DFT results

Crystal  Space group  System  Theory  Remark  Result  lab value
ordered Hf0.8Zr0.2S0.2Se1.8  P3m1, trigonal  -  vdW-DF3-opt1  -  formation enthalpy -1.41 eV per atom  -
Sr2LuIn3O8  R-3m  -  MACE-MPA-0 (machine-learned potential)  -  elastic stiffness constant C44 27.54 GPa; Hill-averaged Poisson ratio 0.369; polycrystalline longitudinal sound velocity 5.049 km s⁻¹; speed of sound (shear waves, polycrystal) 2.303 km s⁻¹; elastic-constant Debye temperature TD 308.0 K  -
Rb2VCl2Br4  I4/mmm, tetragonal  FM configuration  LDA  -  density of states N(E) averaged over approximately EF ± 0.4 eV 0.443 states/eV per atom; spin polarisation of the electronic states near the Fermi level 95.73 %; maximum atom-resolved spin moment 0.912 Bohr magnetons  -
Tl2AsBi  I-42d, tetragonal  +2.4% equibiaxial strain in (110), other strain components zero  r²SCAN  -  average nearest-neighbor distance 2.835 Å; distance from bismuth to the closest atom in its first coordination shell 3.008 Å; longest Bi–X distance (X = first-shell neighbor) 3.031 Å  -
Tl4MnHfF12  R-3m, rhombohedral  external pressure of 6 GPa  GGA-PBEsol  -  V/N 14.7 Å³ per atom  -
ordered Cs0.75Rb0.25F  Im-3m, cubic  -  PET-MAD-S 1.6 (machine-learned potential)  -  formation enthalpy -2.81 eV per atom  -
BaFe2Ga5  Immm  -  SevenNet-l3i5 (machine-learned potential)  doubtful: it relaxed to a cell whose proportions differ from the given one's by over 8%  formation enthalpy -0.26 eV per atom  -
strontium zirconium trioxide  Cmcm, orthorhombic  -  GGA-PBEsol  -  conduction-band effective mass 0.60 m₀  -
KRuO3  Pm-3m, cubic  -  LAK  -  density of states N(E) averaged over approximately EF ± 0.2 eV 0.806 states/eV per atom  -
ordered Ga0.5Al0.5P  C2/m, monoclinic  -  GFN1-xTB (tight binding)  -  K0 57 GPa  -
TaNi4  I4/m, tetragonal  -  MACE-MPA-0 (machine-learned potential)  -  GH 78.35 GPa; isotropic Young's modulus in the Voigt–Reuss–Hill (VRH) scheme 207.7 GPa; elastic stiffness constant C11 280.0 GPa; elastic stiffness constant C12 146.6 GPa; elastic stiffness constant C13 170.2 GPa; elastic stiffness constant C33 253.3 GPa  -
ordered HfTaS0.5Se3.5  P3m1, trigonal  -  rev-vdW-DF2  -  formation enthalpy -1.08 eV per atom  -
TaMo2Si3C6  P3m1, trigonal  -  r²SCAN  -  crystallographic density Dx 6.215 g/cm³; average nearest-neighbor distance 1.946 Å; cell length a 3.139 Å; c lattice constant 16.56 Å; mean bond length between the Ta site and its 4 nearest neighbours 2.061 Å  -
La6Al2NO  Fm-3m, cubic  (110)-plane biaxial strain: -1%  r²SCAN  -  computed electronic band gap 0.00 eV  -
MgZnGe  P6_3/mmc, hexagonal  -  PET-OMat-S (machine-learned potential)  -  formation enthalpy -0.07 eV per atom  -
caesium lead bromide  Amm2, orthorhombic  -  LDA  -  V/N 37.0 Å³ per atom  CsPbBr3 (Pnma): volume = 39.66 Å³/atom (293 K, diffraction)
Y5Pt4  C2/m, monoclinic  -  MGGAC  -  density of states N(E) averaged over approximately EF ± 0.2 eV 0.662 states/eV per atom  -
V3Zn  Pm-3m, cubic  in the V3Ag lattice  GGA-PBEsol  -  density of states N(E) averaged over approximately EF ± 0.2 eV 1.455 states/eV per atom; mean magnitude of the group velocity on the Fermi surface 2.349 10⁵ m/s; spin polarisation of the electronic states near the Fermi level -5.10 %; maximum atom-resolved spin moment 0.267 Bohr magnetons  -
BaPdZn3  Pm-3m, cubic  external pressure of 2 GPa  WC  -  V/N 22.2 Å³ per atom  -
CrIr3  Pm-3m  -0.75% uniaxial strain along [111]  GGA-PBEsol  -  V/N 13.4 Å³ per atom  -
yttrium sesquioxide  Pbca, orthorhombic  -  DD-RSH-CAM  -  computed direct band gap 7.475 eV  Y2O3 (Ia-3): band gap = 5.6 eV (approximate value)
Co5AlCu  I4mm, tetragonal  (001)-plane biaxial strain: +0.8%  EV93  -  density of states N(E) averaged over approximately EF ± 0.2 eV 1.022 states/eV per atom; spin polarisation of the electronic states near the Fermi level -67.26 %; maximum atom-resolved spin moment 1.766 Bohr magnetons  -
TaRuCoAl9  R3  -  r²SCAN  -  density of states N(E) averaged over approximately EF ± 0.4 eV 0.410 states/eV per atom; spin polarisation of the electronic states near the Fermi level -28.06 %; maximum atom-resolved spin moment 1.503 Bohr magnetons  -
wurtzite magnesium selenide  P6_3mc, hexagonal  uniaxial [11-20] strain of -1.5%  HSE  -  V/N 26.1 Å³ per atom  -